Li5TlO4 (P42/nmc): theory against experiment

Volume. Calculations give 10.25 Å³/atom with r²SCAN. Measurements give 10.34 Å³/atom (diffraction).